First-principles data

compound; space group; case; experiment; functional; remark; result
AlB3N3P; Cm; -1% strain applied along the [001] axis; -; DFT-LDA; -; "electronic density of states near the Fermi level (within about 0.4 eV) 0.114 states/eV per atom; energy difference ΔE with respect to the unstrained lattice 0.983 meV per atom; uniaxial stress (tension positive) -3.540 GPa"
PtSeTe; P3m1; -; -; optB88-vdW; -; atomic volume 24 Å^3/atom
In4NPAs2; I-4; -; -; r2SCAN meta-GGA; -; "lattice parameter a 5.796 Å; cell parameter along the c axis 11.41 Å; volumetric mass density 5.668 g/cc; average nearest-neighbor distance 2.359 Å"
Sn3CuO4; P4mm; -; -; vdW-DF-cx; -; ΔHf -1.2 eV/atom
HfTa2Nb2N5; I4mm; +0.75% isotropic strain within the (001) plane; -; r2SCAN meta-GGA; doubtful; electronic density of states near the Fermi level (within about 0.2 eV) 0.348 states/eV per atom
Ga2AlAsSb2; P3m1; +1.5% isotropic strain within the (0001) plane; -; DFT-LDA; -; "energy difference ΔE with respect to the unstrained lattice 4.710 meV per atom; mean in-plane stress (negative in compression) 1.863 GPa"
beta-Si3N4; P6_3/m; relaxed from P63/m; volume = 10.42 Å³/atom (diffraction); SevenNet-l3i5 (machine-learned potential); -; atomic volume 11 Å^3/atom
NaCa2Sb3O10; P4/mmm; -; -; r2SCAN meta-GGA; -; atomic volume 14 Å^3/atom
Ti2WMoC4; C2/m; +1% isotropic strain within the (001) plane; -; GGA-PBE; -; "electronic density of states near the Fermi level (within about 0.2 eV) 0.339 states/eV per atom; energy difference ΔE with respect to the unstrained lattice 4.068 meV per atom; mean in-plane stress (negative in compression) 6.388 GPa"
HfSnS4; P-4m2; -; -; vdW-DF; without LO-TO splitting; highest-frequency Γ mode without LO–TO splitting 354 1/cm
B2NAs; P-6m2; -; -; r2SCAN meta-GGA; doubtful: it includes the strain energy of another functional's geometry; ΔHf 0.6 eV/atom
Zn5S2Se2Te; R3m; -; -; PET-OMat-S+D3(BJ) (machine-learned potential); -; ΔHf -0.6 eV/atom
rock-salt NaF; -; -; band gap = 11.6 eV (NaCl structure); GW (G0W0 from PBE); -; theoretical energy gap 10.3 eV
InAlO3; R3c; +2% biaxial strain in the (0001) plane; -; GLLB-SC; -; theoretical energy gap 4.4 eV
VTaO4; Cmmm; +1% isotropic strain within the (100) plane; -; GGA-PBE; -; "electronic density of states near the Fermi level (within about 0.2 eV) 0.548 states/eV per atom; electron spin polarization in an energy window around EF 97.41 %; largest local spin magnetic moment μ_spin 1.785 Bohr magnetons; energy difference ΔE with respect to the unstrained lattice 3.112 meV per atom; mean in-plane stress (negative in compression) 4.342 GPa"
CaIrO3-type Ga2O3; Cmcm; -; Ga2O3 (C2/m): formation enthalpy = -1080 kJ/mol (298 K); DFT-LDA; doubtful: it includes the strain energy of another functional's geometry; ΔHf -1.9 eV/atom
GeBr4; P-43m; +3% isotropic strain within the (001) plane; -; r2SCAN+D3(BJ); -; "energy difference ΔE with respect to the unstrained lattice 1.626 meV per atom; mean in-plane stress (negative in compression) 0.268 GPa"
CoNiCuIn; F-43m; -; -; r2SCAN meta-GGA; doubtful; atomic volume 13 Å^3/atom
HgPbBi2; P3m1; -; -; PET-MAD-S 1.6 (machine-learned potential); -; bulk modulus K 34 GPa
Al8C3Si3; C2/m; -; -; PW91; -; electronic density of states near the Fermi level (within about 0.4 eV) 0.247 states/eV per atom
ZnO; -; +1% strain applied along the [0001] axis; unstrained ZnO (wurtzite, P63mc): band gap = 3.37 eV; GW (G0W0 from LDA); -; theoretical energy gap 2.2 eV
FeOCl-type ZrNBr; -; +1.6% isotropic strain within the (001) plane; -; PBE+D3(BJ); -; "energy difference ΔE with respect to the unstrained lattice 6.241 meV per atom; mean in-plane stress (negative in compression) 2.953 GPa"
GaAl3B2N6; P3m1; external pressure of 8 GPa; -; GGA-PBEsol; -; "lattice parameter a 2.922 Å; cell parameter along the c axis 14.34 Å; volumetric mass density 4.013 g/cc; average nearest-neighbor distance 1.711 Å; shortest Al nearest-neighbour distance 1.817 Å; maximum distance from Al to its first-shell neighbors 1.873 Å"
cobalt blue (CoAl2O4); -; -; ordered moment = 1.9 μB (spinel, for Co, 3 K, neutron powder diffraction); GGA-PBE; -; largest local spin magnetic moment μ_spin 2.534 Bohr magnetons
Mo4S6SeTe; P3m1; -; -; GFN1-xTB (tight binding); doubtful: it relaxed to a cell whose proportions differ from the given one's by over 8%; minimum optical phonon frequency ω_min at the Γ point (imaginary modes negative) 13.60 1/cm
Ag6InSn; P4/mmm; -; -; DFT-LDA; doubtful: it includes the strain energy of another functional's geometry; ΔHf 0.0 eV/atom
Ag3CuCl2Br2; R-3m; external pressure of 1 GPa; -; GFN1-xTB (tight binding); -; theoretical energy gap 1.2 eV
Mg2SnGeO6; R3; +0.5% isotropic strain within the (0001) plane; -; rigid-ion Morse (force field); -; "energy difference ΔE with respect to the unstrained lattice 0.657 meV per atom; mean in-plane stress (negative in compression) 1.943 GPa"
In3AlP4; P3m1; -; -; GGA-PBE; -; atomic volume 25 Å^3/atom
Al7P4As3; R3m; -; -; GFN1-xTB (tight binding); -; minimum optical phonon frequency ω_min at the Γ point (imaginary modes negative) 38.79 1/cm
Ba2SrTi3O9; Cmmm; external pressure of 10 GPa; -; r2SCAN meta-GGA; -; "maximum distance from Sr to its first-shell neighbors 2.764 Å; dilatation ΔV/V -4.790 %"
TaNb5N6; Imm2; -; -; GGA-PBEsol; -; atomic volume 11 Å^3/atom